Simulation summary

[MACE-MPA-0 (machine-learned potential)] intermetallic PdNi6 (R-3) (remark: without LO-TO splitting): top optical phonon = 243 cm-1
[DFT (PBE)] cubic TaC, -1.5% axial strain in the [001] direction (remark: without LO-TO splitting): top optical phonon = 599 cm-1
[DFT (PBE)] calcium lead titanium oxide (CaPbTi2O6) (Pmm2) (remark: without LO-TO splitting): top optical phonon = 757 cm-1
[revPBE+D3(BJ)] intermetallic AuIn (P4/mmm), +3% [001] uniaxial strain, lateral dimensions fixed (remark: without LO-TO splitting): top optical phonon = 100 cm-1
[DFT (PBEsol)] ZnGeN2 (R3m), +1% axial strain in the [0001] direction (remark: without LO-TO splitting): top optical phonon = 760 cm-1; vs measured: unstrained ZnGeN2 (Pna21): highest zone-centre phonon 785.9 cm⁻¹ (single crystal, polarized micro-Raman)
[PET-OMAD-S (machine-learned potential)] rock-salt TiN (Fm-3m), +1.8% shear strain between [110] and [001] (remark: without LO-TO splitting): top optical phonon = 536 cm-1
[DFT (r2SCAN)] zinc telluride (ZnTe) (P6422), +0.75% isotropic strain within the (0001) plane (remark: without LO-TO splitting): top optical phonon = 188 cm-1; vs measured: unstrained ZnTe (zinc blende, F-43m): highest zone-centre phonon 177 cm⁻¹ (single crystal, 300 K, off-resonance Raman)
[DFT (PBEsol)] lead zirconium titanium oxide (Pb3ZrTi2O9) (Cmmm) (remark: without LO-TO splitting): top optical phonon = 797 cm-1
[DFT (PBEsol)] wolframite-type MgWO4 (remark: without LO-TO splitting): top optical phonon = 902 cm-1; vs measured: highest zone-centre phonon 916.8 cm⁻¹ (wolframite, single crystal, Raman scattering)
[PET-OMAD-S (machine-learned potential)] VTa3Si4 (Pmm2) (remark: without LO-TO splitting): top optical phonon = 414 cm-1
[DFT (PBEsol)] cerium ruthenium silicide (CeRu2Si2) (I4/mmm) (remark: without LO-TO splitting): top optical phonon = 396 cm-1
[DFT (LDA)] gallium aluminum nitride (GaAlN2) (P3m1) (remark: without LO-TO splitting): top optical phonon = 721 cm-1